According to DFT (r2SCAN), BaPdP (P-6m2) has a calculated density of 6.228 g/cm^3, a mean nearest-neighbor separation of 2.756 angstrom, a unit-cell parameter a of 4.210 angstrom, a c lattice constant of 4.772 angstrom and a mean distance d_avg of the 3 nearest atoms from the P site of 2.431 angstrom.

Measurements on CuAlSe2 (I-42d) find a density of 4.7 g/cm³ (chalcopyrite) and a = 5.602, c = 10.944 Å. At the DFT (r2SCAN) level, chalcopyrite CuAlSe2 (I-42d) shows a calculated density of 4.773 g/cm^3, a mean nearest-neighbor separation of 2.408 angstrom, a unit-cell parameter a of 5.595 angstrom, a c lattice constant of 11.05 angstrom and a mean distance d_avg of the 4 nearest atoms from the Al site of 2.404 angstrom.

According to DFT (r2SCAN), V2Ni2PtPd (Pmm2) has a calculated density of 11.30 g/cm^3, a mean nearest-neighbor separation of 2.569 angstrom, a unit-cell parameter a of 2.664 angstrom, a b-axis lattice constant of 3.591 angstrom, a c lattice constant of 8.000 angstrom and a mean bond length at the Pt site for 12-fold coordination of 2.637 angstrom.

According to DFT (PBEsol), MgIn2PbCl6 (R3) has a calculated density of 3.948 g/cm^3, a mean nearest-neighbor separation of 2.662 angstrom, a unit-cell parameter a of 7.384 angstrom, a c lattice constant of 18.00 angstrom and a mean distance d_avg of the 6 nearest atoms from the Mg site of 2.507 angstrom.

At the DFT (PBEsol) level, Au2GeS3 (Cc) shows a calculated density of 7.217 g/cm^3, a mean nearest-neighbor separation of 2.278 angstrom, a unit-cell parameter a of 6.743 angstrom, a b-axis lattice constant of 11.95 angstrom, a c lattice constant of 6.669 angstrom and a conventional-cell β of 105.3 degrees.

At the DFT (r2SCAN) level, CsRb3AuBr3 (Amm2) shows a calculated density of 3.946 g/cm^3, a mean nearest-neighbor separation of 3.474 angstrom, a unit-cell parameter a of 4.956 angstrom, a b-axis lattice constant of 14.09 angstrom, a c lattice constant of 9.955 angstrom and a mean bond length at the Cs site for 6-fold coordination of 3.583 angstrom.

According to DFT (PBEsol), VFeO3 (R3) has a calculated density of 5.418 g/cm^3, a mean nearest-neighbor separation of 1.905 angstrom, a unit-cell parameter a of 4.892 angstrom and a mean distance d_avg of the 6 nearest atoms from the V site of 1.955 angstrom.

According to DFT (r2SCAN), HfZn3 (P63/mmc) has a calculated density of 9.942 g/cm^3, a mean nearest-neighbor separation of 2.703 angstrom, a unit-cell parameter a of 5.785 angstrom, a c lattice constant of 4.317 angstrom and a mean distance d_avg of the 12 nearest atoms from the Hf site of 2.839 angstrom.

According to DFT (PBEsol), MgCu2S2Se (I-4m2) has a calculated density of 4.161 g/cm^3, a mean nearest-neighbor separation of 2.282 angstrom, a unit-cell parameter a of 3.836 angstrom, a c lattice constant of 15.97 angstrom and a mean distance d_avg of the 4 nearest atoms from the Cu site of 2.293 angstrom.

At the hybrid DFT (HSE06) level, CaNbNO2 (I4cm) shows a calculated density of 4.801 g/cm^3, a mean nearest-neighbor separation of 2.012 angstrom, a unit-cell parameter a of 5.427 angstrom, a c lattice constant of 8.408 angstrom and a mean distance d_avg of the 8 nearest atoms from the Ca site of 2.619 angstrom.

At the r2SCAN+D3(BJ) level, Ta2NbVS8 (Pmm2) shows a calculated density of 5.479 g/cm^3, a mean nearest-neighbor separation of 2.439 angstrom, a unit-cell parameter a of 3.305 angstrom, a b-axis lattice constant of 12.24 angstrom, a c lattice constant of 5.711 angstrom and a mean distance d_avg of the 6 nearest atoms from the Nb site of 2.473 angstrom.

At the DFT (PBEsol) level, LaPtIrP2 (I-4m2) shows a calculated density of 11.26 g/cm^3, a mean nearest-neighbor separation of 2.562 angstrom, a unit-cell parameter a of 3.926 angstrom, a c lattice constant of 11.26 angstrom and a mean distance d_avg of the 4 nearest atoms from the Pt site of 2.426 angstrom.